Simulation summary

| Crystal | Symmetry | Case | Theory | Remark | Result | experiment |
|---|---|---|---|---|---|---|
| WC-type molybdenum mononitride | - | - | PBE+D3(BJ) | - | average DOS within approximately ±0.2 eV of the Fermi level 0.542 states/eV per atom; ⟨v_F⟩ 6.286 10⁵ m/s; total energy with respect to the NiAs structure type 91.47 meV per atom | - |
| omega-titanium | - | - | RPBE | doubtful: it includes the strain energy of another functional's geometry | total energy relative to the hexagonal close-packed (A3) phase 1.21 meV per atom | - |
| gallium(III) phosphide | R-3m, rhombohedral | - | GFN1-xTB (tight binding) | - | volume 23.6 Å3/atom | GaP (F-43m): volume = 20.24 Å³/atom (diffraction) |
| NiIrSi2 | Pmm2, orthorhombic | - | DFT-PBEsol | - | longest Ni bond length in the first coordination shell 2.906 Å | - |
| VTi3Si2Ge2 | Pm | - | SevenNet-0 (machine-learned potential) | - | volume 15.0 Å3/atom | - |
| TaZrC2 | R-3m, rhombohedral | shear strain of +3% between the [1-100] and [0001] directions | revTPSS | - | theoretical electronic band gap 0.00 eV | - |
| ordered K0.5Li0.5NbO3 | R32, rhombohedral | - | SevenNet-l3i5 (machine-learned potential) | without LO-TO splitting | highest optical phonon frequency at Γ 853 cm-1 | - |
| barium aluminum tantalate | Fm-3m, cubic | Fm-3m starting geometry | DFT-PBEsol | - | E_f -3.12 eV per atom | - |
| Ag2MgSiS4 | P1, triclinic | - | DFT-PBEsol | - | volumetric mass density 3.902 g/cm^3; average nearest-neighbor distance 2.260 Å; a 6.720 Å; lattice parameter b 6.782 Å; c-axis length 7.832 Å | - |
| ordered Ba0.5Ca0.5Pd2As2 | I4/mmm, tetragonal | - | DFT-PBEsol | - | E_f -0.73 eV per atom | - |
| Li2MgPb | P63/mmc | - | DFT-PBEsol | - | elastic stiffness c44 13.74 GPa; ν_H 0.209; longitudinal wave velocity of the polycrystalline aggregate 3.515 km/s; v_t (polycrystal) 2.132 km/s; Debye temperature from elastic wave velocities 250.1 K | - |
| ordered Mg0.4Zn0.6O | Imm2, orthorhombic | ε_biax = +1.2% in the (010) plane | rigid-ion Morse (force field) | - | strain energy 2.249 meV per atom; mean in-plane normal stress in the tension-positive convention 2.551 GPa | - |